- HfPtNiZn [F-43m], neutral antisite Zn on the Pt sublattice, 32-atom cell, from the pure elements: BEEF-vdW (remark: doubtful: it includes the strain energy of another functional's geometry) E<sub>form</sub> 1.49 eV
- CaLa<sub>2</sub>Ru (100) surface [C2/m], 12.6 Å film: r²SCAN+SOC calculated bandgap energy 0.00 eV
- Sr<sub>7</sub>Au<sub>3</sub> [P6<sub>3</sub>mc], neutral Sr-site vacancy (site 3 of 3), 40-atom cell, Sr-rich: DFT-HSE06 (remark: doubtful: it includes the strain energy of another functional's geometry) E<sub>form</sub> 1.01 eV
- Ti<sub>5</sub>In (10-10) surface [P-62m], 8.7 Å film: DFT-r2SCAN DOS within ~0.2 eV of E<sub>F</sub> 1.492 states/eV per atom
- ZrRhAs (010) surface [Pnma], 3.9 Å film: DFT-PBEsol DOS within ~0.2 eV of E<sub>F</sub> 0.799 states/eV per atom
- MgBe<sub>2</sub>S<sub>3</sub> (010) surface [Cc], 10.9 Å film: HLE17 ionization energy 7.60 eV
- K<sub>5</sub>AuI<sub>4</sub> (001) surface [I4/mmm], 17.3 Å film: DFT (LDA) calculated bandgap energy 2.92 eV
- monoclinic Pb4Cd2TeSSe4 [C2, monoclinic]: PET-OMAD-S (machine-learned potential) ω<sub>max</sub>(Γ) of the simulation cell 184.9 cm^-1, Pb<sub>2</sub>CdSSe<sub>2</sub>–Pb<sub>2</sub>CdTeSe<sub>2</sub> mixing energy (Imm2 endmembers as reference) 0.545 meV atom⁻¹
- Pd<sub>7</sub>Al [Fm-3m], neutral Pd-site vacancy (next to 2 Al and 10 Pd), 32-atom cell: DFT-r2SCAN mean radial displacement of the defect's first coordination shell (positive outward) -0.052 Å, max. displacement of host atoms 0.072 Å
- Hf<sub>5</sub>MoSi<sub>4</sub> [P4/m]: mBEEF DOS within ~0.4 eV of E<sub>F</sub> 0.439 states/eV per atom
- Al<sub>6</sub>SbPAs<sub>4</sub> [Cm]: PET-OMAD-S (machine-learned potential) formation energy from the elements -0.38 eV per atom
- fischesserite Ag<sub>3</sub>AuSe<sub>2</sub>: LAK calculated largest E<sub>g</sub> near the Fermi energy 0.752 eV, calculated highest occupied to lowest unoccupied eigenvalue gap 0.752 eV; vs experiment: band gap = 0.9 eV (powder, diffuse reflectance)
- CaZn<sub>2</sub>Sb<sub>2</sub> (10-11) surface [P-3m1], 13.6 Å film: DFT (LDA) ionization energy 4.09 eV
- MgV<sub>4</sub>O<sub>10</sub> [Amm2]: DFT-HSE06 maximum site-projected spin moment 0.773 μB
- In<sub>5</sub>NP<sub>3</sub>As (11-20) surface [R3m], 6.1 Å film: DFT-HSE06 E<sub>vac</sub> − E<sub>CBM</sub> 4.14 eV
- Be2Si2PAs3 [C2]: SevenNet-l3i5 (machine-learned potential) formation energy from the elements -0.26 eV per atom
- Sr<sub>2</sub>Cu<sub>4</sub>GeAs<sub>3</sub> [P-4m2]: HISS DOS within ~0.4 eV of E<sub>F</sub> 0.236 states/eV per atom
- Pt<sub>4</sub>Ag [R-3m]: vdW-DF-C09 (remark: doubtful: it includes the strain energy of another functional's geometry) formation energy from the elements 0.01 eV per atom
- Ni<sub>2</sub>GaGe<sub>2</sub> (010) surface [Pmmn], 8.2 Å film: DFT (LDA) DOS within ~0.2 eV of E<sub>F</sub> 0.397 states/eV per atom
- Hf<sub>7</sub>CrZn<sub>4</sub>N<sub>4</sub> [Cm]: MACE-MPA-0 (machine-learned potential) formation energy from the elements -0.89 eV per atom
- KEuPdO3 [C2/m], (100) surface, 6.3 Å film: HISS magnetic moment per atom 1.00 μ_B/atom
- PdNi5Se8 [I-4m2], neutral Se vacancy (next to 4 Ni), 28-atom cell, from the pure elements: DFT-PBEsol E<sub>form</sub> 1.84 eV
- TeAsI [P2<sub>1</sub>/m], freestanding sheet, 4 layers: rVV10 ionization energy 5.57 eV
- WV<sub>2</sub>O<sub>6</sub> [P4<sub>2</sub>/mnm], substitutional Mn on the W site, 1 in 4: DFT-PBEsol (remark: doubtful: the cell isn't fully relaxed) energy of substitution 0.74 eV